1. CaS (P6$_3$/mmc), uniaxially strained by +0.5% along [11$\bar{2}$0]: GGA-PBEsol volume 22.7 Å³ per atom [expt.: unstrained CaS (Fm-3m): volume = 23.03 Å³/atom (diffraction)]
2. Mg$_2$SiO$_4$ (P$\bar{3}$m1), +1% (0001) biaxial strain: r²SCAN lowest optical phonon at the zone centre (negative if imaginary) 158.8 cm⁻¹, mean lattice thermal conductivity at 300 K 7.485 W/(m K), lattice thermal conductivity across the c axis at 300 K 4.901 W/(m K), lattice thermal conductivity along the c axis at 300 K 12.65 W/(m K), mean lattice thermal conductivity at 300 K with a single isotope of each element 7.616 W/(m K) [expt.: unstrained Mg2SiO4 (forsterite, Pnma): thermal conductivity = 3.35 W/(m K) (298 K, substrate ceramic), thermal conductivity = 5.03 W/(m K) (293 K), thermal conductivity = 5.06 W/(m K)]
3. NbInO$_4$ (P2$_1$/c): GGA-PBEsol volume 12.3 Å³ per atom [expt.: NbInO4 (P2/c): volume = 11.96 Å³/atom (diffraction)]
4. ZnTe (P6$_4$22), uniaxially strained by -2.4% along [1$\bar{1}$00]: GW (G₀W₀@r2SCAN) calculated band gap 1.43 eV [expt.: unstrained ZnTe (F-43m): band gap = 2.26 eV (298 K)]